{"compound": "WNbSi4", "space_group": "I41/amd", "method": "DFT-PBE", "DOS within ~0.4 eV of EF [states/eV per atom]": 0.266}
{"compound": "orthorhombic ordered W0.5Mo0.5", "space_group": "Cmmm", "method": "DFT-PBEsol", "lattice constant a [Å]": 3.142, "length of lattice vector b [Å]": 4.454, "cell length c [Å]": 4.428, "density ρ [g cm⁻³]": 15.00, "nearest-neighbor distance averaged over all atoms [Å]": 2.715, "separation of the closest pair of atoms [Å]": 2.715}
{"compound": "rhombohedral ordered Sn0.25Si0.25Ge0.5", "space_group": "R3m", "system": "neutral V(Si), 28-atom host supercell, chemical potentials taken from the elemental phases", "method": "PW91", "remark": "doubtful: it includes the strain energy of another functional's geometry", "defect formation enthalpy ΔHf [eV]": 0.2}
{"compound": "B20 CoGe", "lab value": "a = 4.637 Å (cubic B20 (FeSi type), powder, earlier published value)", "method": "DFT-PBEsol", "lattice constant a [Å]": 4.575}